First-principles data

According to PET-OMat-S (machine-learned potential), rhombohedral MoN2Ru in R-3m, rhombohedral has a lowest optical phonon at the zone centre (negative if imaginary) of -319.2 cm⁻¹. At the PBE+U level, tetragonal Co9EuIn2 in P4/mbm, tetragonal shows a volume of 14.1 Å³/atom. At the PBE level, Cu3Al in P4/mmm (-4.5% uniaxial strain along [001]) (remark: without LO-TO splitting) shows a highest zone-center phonon frequency of 288 cm-1. At the r2SCAN level, monoclinic Hf2O8TiW in Pm, monoclinic (biaxially strained by -2.4% in the (001) plane) shows a density of states within about 0.4 eV of the Fermi level of 0.255 states/eV per atom, a spin polarisation near the Fermi level of 62.31 % and a largest spin moment on one atom of 0.889 μB. According to SevenNet-l3i5 (machine-learned potential), 21R-SiC in R3m has a shear modulus (Hill average) of 124.9 GPa, a Young's modulus (Hill average) of 311.5 GPa, an elastic constant C11 of 386.2 GPa, an elastic constant C12 of 142.0 GPa, an elastic constant C13 of 86.30 GPa and an elastic constant C33 of 442.1 GPa. Experiment gives SiC (phase not stated, 6-layer polytype) a Young's modulus of 431 GPa (ceramic, 298 K, densified with 1.65 wt% Al at 1950 C, mixed 6H/4H/15R polytypes). Experiment gives SiC (α, P63mc) a shear modulus of 200 GPa. According to r2SCAN+D3(BJ), orthorhombic Se2Si (biaxially strained by +1% in the (100) plane) has a volume of 28.4 Å³/atom. When unstrained Se2Si (Ibam) is measured, the volume is 28.28 Å³/atom (diffraction). According to PBEsol, hexagonal BaTaTe3 in P6_3/mmc, hexagonal (at p = 4.5 GPa) has a density of states within about 0.2 eV of the Fermi level of 0.435 states/eV per atom. According to HSEsol, orthorhombic KLaO6Ti2 in Amm2, orthorhombic has a computed band gap of 3.51 eV. According to rigid-ion Morse (force field), orthorhombic O8TiZr3 in Amm2, orthorhombic (under uniaxial strain of -1.5% in the [100] direction) (remark: doubtful) has a volume of 10.7 Å³/atom. At the PBEsol level, monoclinic Ag2Au3Sn in C2/m, monoclinic shows a mean distance from the Ag site to its 9 nearest neighbours of 2.884 Å. According to PET-OMat-S (machine-learned potential), InTe-II has a volume of 31.1 Å³/atom. In the lab, it shows a volume of 29.22 Å³/atom (diffraction). According to MACE-MPA-0 (machine-learned potential), Co2Pd in P-3m1 (+0.75% biaxial strain in the (0001) plane) has an energy relative to the unstrained cell of 1.700 meV/atom and a mean in-plane stress, positive in tension of 2.808 GPa. According to PET-MAD-S 1.6 (machine-learned potential), tetragonal AlCl6InNa2 in P4/mmm, tetragonal has a volume of 27.4 Å³/atom. At the GW (G0W0@PBE) level, trigonal CdSSe2Zn2 in P3m1, trigonal shows a computed smallest direct gap of 1.946 eV. At the PBE level, rhombohedral BIN2Sr2 in R-3m, rhombohedral (remark: doubtful) shows a hole mass (harmonic mean over directions) of 3.284 m_e. According to r2SCAN, HfN in F-43m (remark: doubtful: it includes the strain energy of another functional's geometry) has a formation energy of -1.63 eV/atom. Experiment gives HfN (Fm-3m) a formation enthalpy of -369.2 kJ/mol (298.15 K). At the r2SCAN+D3(BJ) level, hexagonal GaHgSSe in P-6m2, hexagonal shows a density of 5.947 g/cm³, a mean distance to the nearest neighbour of 2.450 Å, a lattice constant a of 4.058 Å, a lattice constant c of 14.94 Å and a mean distance from the Hg site to its 4 nearest neighbours of 2.591 Å. According to rev-vdW-DF2, orthorhombic PdTe2 in Pbca, orthorhombic has a density of 8.173 g/cm³, a mean distance to the nearest neighbour of 2.738 Å, a lattice constant a of 6.626 Å, a lattice constant b of 6.686 Å, a lattice constant c of 6.634 Å and a shortest distance from Pd to another atom of 2.738 Å. When PdTe2 (Cd(OH)2 (C6) type, P-3m1) is measured, the density is 8.3 g/cm³ (single crystal, X-ray density). At the MACE-MPA-0 (machine-learned potential) level, orthorhombic HfO6Sr2Zr in Amm2, orthorhombic shows a formation energy of -3.44 eV/atom. At the PBE level, monoclinic Hf2O8TiV in C2/m, monoclinic (biaxially strained by -1.6% in the (001) plane) shows a net magnetic moment of 0.08 μB/atom. At the PBE level, Mn3CuAu2Sn2 in Amm2 (+2% uniaxial strain along [100]) shows a longest distance from Au to its first shell of neighbours of 3.087 Å and a mean transverse strain of -0.533 %. At the PBEsol level, monoclinic Hf2NiSi8Ti in Pm, monoclinic (biaxially strained by +3% in the (001) plane) shows a volume of 15.3 Å³/atom. According to PET-OMat-S (machine-learned potential), rhombohedral GeHfO4 in R-3m, rhombohedral (remark: without LO-TO splitting) has a highest zone-center phonon frequency of 1018 cm-1. According to PBEsol, monoclinic In in C2/m, monoclinic has a density of states within about 0.2 eV of the Fermi level of 0.511 states/eV per atom and a mean Fermi velocity of 11.36 10⁵ m/s.